ordered In0.75Ga0.25P [I-42m], start: r²SCAN / G0W0 from r²SCAN / smallest direct energy gap from single-shot GW with r²SCAN orbitals and eigenvalues: 1.64 eV / lowest direct bandgap relative to the fundamental bandgap (one-shot GW from r2SCAN): 0.00 eV; vs observed: In0.75Ga0.25P (P63mc): band gap = 1.6 eV (nanostructure, 10 K, photoluminescence assigned to band-to-band emission)
In2GaP3 [Imm2], start: r²SCAN / G0W0 from r²SCAN / smallest direct energy gap from single-shot GW with r²SCAN orbitals and eigenvalues: 1.66 eV / lowest direct bandgap relative to the fundamental bandgap (one-shot GW from r2SCAN): 0.00 eV